1. Hf2ZrSe6 [P-3m1]: r²SCAN+D4 shear modulus 22 GPa, Young's modulus 53 GPa
2. P15 S2 [P1]: HSE06 computed least direct gap 0.82 eV
3. Ba1 Cs2 O4 Si1 [C2/m]: LDA computed least direct gap 3.80 eV
4. Li2 Mg1 Si1 Te4 [I4̄]: HSE06+D3 magnetic moment 0.00 μB/atom
5. tetragonal thallium indium telluride: r²SCAN volume 34.1 Å³/atom [experiment: volume = 32.38 Å³/atom (diffraction)]
6. Al1 O16 Sr8 V3 [C2/m], (100) surface plane, on: anion, u: V 2: r²SCAN+U with 2 eV on V adsorption energy of H on an anion -1.27 eV
7. C16 Hf8 S12 Ti16 Tl1 [P6̄m2]: r²SCAN volume 14.7 Å³/atom
8. C4 Na1 Y7 [P6̄m2]: r²SCAN (remark: the magnetic order is undecided) magnetic moment 0.02 μB/atom
9. Cd1 P4 Te2 Zr5 [P3̄m1]: r²SCAN density 6.01 g/cm³, energy above competing phases 84 meV/atom, cohesive energy 5.21 eV/atom, states at Fermi level 0.39 per eV per atom
10. Hf4 N8 Sc3 [R3̄m]: r²SCAN volume 12.2 Å³/atom
11. Ca3 Gd10 S24 Zr3 [P2/m]: HSE06 computed least direct gap 0.94 eV
12. tungstia (WO₃) [Pnma]: HSE06+D3 volume 12.5 Å³/atom [experiment: WO3 (P21/c): volume = 13.22 Å³/atom (diffraction)]
13. N3 Nb1 Zr2 [I4/mmm]: r²SCAN magnetic moment 0.00 μB/atom
14. Au2 B8 Hf5 [P3̄m1]: PBEsol, for its lowest face surface energy 1.04 J/m², work function 4.08 eV
15. Ba1 S4 Zn3 [P3₁21], (011̄1) surface plane: r²SCAN+rVV10 surface energy 0.75 J/m2
16. Ba2 H4 Pd1 [Pnma], (010) surface plane: r²SCAN+rVV10 surface energy 0.57 J/m2
17. Gd1 I6 Li3 [C2/m]: r²SCAN+U ΔSCF, scaled to measurement estimated energy of Ce³⁺'s lowest 4f-5d absorption 3.20 eV
18. Mg27 S4 Se7 Te16 [F4̄3m]: r²SCAN+rVV10 computed band gap 1.28 eV
19. Al7 Ti3 [C2/m]: GGA-PBEsol shear modulus 80 GPa, Young's modulus 194 GPa
20. O12 Rb2 Ta2 Te1 W1 [C2/m], (112) surface plane: r²SCAN surface energy 1.14 J/m2
21. Be7 Ca1 Cu16 Si7 Sn1 Te32 [P4̄2m]: HSEsol volume 25.2 Å³/atom
22. Co1 Te3 [Pnnm], (110) surface plane, slab: large: learned potential, on a structure that it relaxed and DFT didn't adsorption energy of H by a learned potential, on a structure that it relaxed and DFT didn't -0.18 eV, adsorption energy of S by a learned potential, on a structure that it relaxed and DFT didn't -0.04 eV, adsorption energy of H less that of S by a learned potential, on a structure that it relaxed and DFT didn't -0.14 eV
23. NiVO4 [Cmcm]: r²SCAN+U density 4.31 g/cm³
24. Ni5 Pt4 Zr3 [P3̄m1]: r²SCAN volume 14.6 Å³/atom
25. As3 Li1 Si2 [Cc]: r²SCAN+rVV10 formation energy -0.26 eV/atom
26. As1 Cs3 O3 [R3̄c]: r²SCAN0 formation energy -1.59 eV/atom
27. Co2 Mo3 Si3 [Cmcm], elements: metals: r²SCAN energy of the cheapest swap of two unlike atoms 2.45 eV
28. Al1 Be15 Cu1 Mg7 Te32 Zn8 [P4̄2m]: r²SCAN density 4.87 g/cm³, energy above competing phases 43 meV/atom, cohesive energy 3.09 eV/atom
29. Hf1 Li2 N2 [P3̄m1]: the RPA on formation and cohesion (on r²SCAN's orbitals) formation energy by the RPA -1.29 eV per atom, cohesive energy by the RPA 5.04 eV per atom
30. red copper oxide (Cu₂O) [Pbcm], (120) surface plane: r²SCAN+U+rVV10 (remark: perhaps lowered by a distortion) surface energy 0.89 J/m2
31. Cu1 P15 [P1̄]: r²SCAN volume 21.4 Å³/atom
32. Bi2 Hg1 Sn1 [Pmmn], (011) surface plane: r²SCAN+rVV10 surface energy 0.51 J/m2